{"compound": "Ge5SiSn4", "space_group": "Imm2, #44", "system": "biaxial ε_∥ = -3%, (010) plane", "method": "PBEsol", "volume per atom [Å³/atom]": 26.1}
{"compound": "InVO4", "space_group": "Cmcm", "method": "PBEsol", "volume per atom [Å³/atom]": 13.6, "measured": "volume 13.53 Å³/atom (diffraction)"}
{"compound": "Al3Co2Ni", "space_group": "P4/mmm, #123", "method": "MACE-MPA-0 (machine-learned potential)", "volume per atom [Å³/atom]": 11.7}
{"compound": "Si3GeTe4I4", "space_group": "P1", "system": "-2.25% biaxial strain in the (010) plane", "method": "HSE06+D3(BJ)", "volume per atom [Å³/atom]": 32.2}
{"compound": "HfS2SnTe2", "space_group": "P3m1, #156", "method": "r2SCAN+rVV10", "volume per atom [Å³/atom]": 26.9}
{"compound": "A15 V3Si", "space_group": "Pm-3n", "method": "LDA", "volume per atom [Å³/atom]": 12.3, "measured": "volume 13.03 Å³/atom (diffraction)"}
{"compound": "C", "space_group": "Fd-3m", "system": "+2.4% biaxial strain in the (110) plane", "method": "SCC-DFTB (tight binding)", "volume per atom [Å³/atom]": 5.9, "measured": "unstrained C (Fd-3m): volume 5.67 Å³/atom (323 K, diffraction)"}
{"compound": "Ba3GeO5", "space_group": "P-43m, #215", "method": "HSE06", "volume per atom [Å³/atom]": 19.1}
{"compound": "CdIn2SiN4", "space_group": "I-42m", "system": "at 10 GPa", "method": "LDA", "volume per atom [Å³/atom]": 12.6}
{"compound": "Ca4N2ClI", "space_group": "P-6m2", "system": "at 2 GPa", "method": "r2SCAN", "volume per atom [Å³/atom]": 20.2}
{"compound": "Au3Ta", "space_group": "I4/mmm, #139", "method": "N12", "volume per atom [Å³/atom]": 17.1}
{"compound": "AlGa3N4", "space_group": "Amm2", "method": "r2SCAN", "volume per atom [Å³/atom]": 11.6}
{"compound": "GeVZr", "space_group": "P4/nmm, #129", "method": "PET-OMAD-S (machine-learned potential)", "volume per atom [Å³/atom]": 16.4}
{"compound": "Ga2SSe2", "space_group": "Cm, #8", "method": "LDA", "volume per atom [Å³/atom]": 22.4}
{"compound": "S3SeSn4", "space_group": "Cm, #8", "method": "CHGNet 0.3.0 (machine-learned potential)", "volume per atom [Å³/atom]": 31.5}
{"compound": "AgBaLiSe4V", "space_group": "I-4, #82", "method": "HSE06", "volume per atom [Å³/atom]": 26.4}
{"compound": "Li3Tl", "space_group": "Fm-3m", "method": "rVV10", "volume per atom [Å³/atom]": 18.6, "measured": "volume 18.55 Å³/atom (diffraction)"}
{"compound": "Al2BPAs2", "space_group": "P3m1", "method": "LDA", "volume per atom [Å³/atom]": 18.7}
{"compound": "A15 IrV3", "system": "biaxial ε_∥ = +3.6%, (111) plane", "method": "r2SCAN+D3(BJ)", "volume per atom [Å³/atom]": 13.8, "measured": "unstrained IrV3 (Pm-3n): volume 13.70 Å³/atom (diffraction)"}
{"compound": "TaIrRhIn", "space_group": "I-4m2", "method": "LDA", "volume per atom [Å³/atom]": 15.6}
{"compound": "Co2Ir3Ti3", "space_group": "P-62m, #189", "system": "uniaxial strain ∥ [0001]: -1.2%", "method": "CHGNet 0.3.0 (machine-learned potential)", "volume per atom [Å³/atom]": 14.0}
{"compound": "As2HfSi2Zr", "space_group": "P4mm, #99", "method": "r2SCAN", "volume per atom [Å³/atom]": 17.9}
{"compound": "3R-NbSe2", "space_group": "R3m, #160", "method": "LDA", "volume per atom [Å³/atom]": 20.4, "measured": "volume 21.62 Å³/atom (diffraction)"}
{"compound": "AuPd3", "space_group": "I4/mmm, #139", "system": "biaxial ε_∥ = -2.25%, (100) plane", "method": "EAM (force field)", "volume per atom [Å³/atom]": 15.1}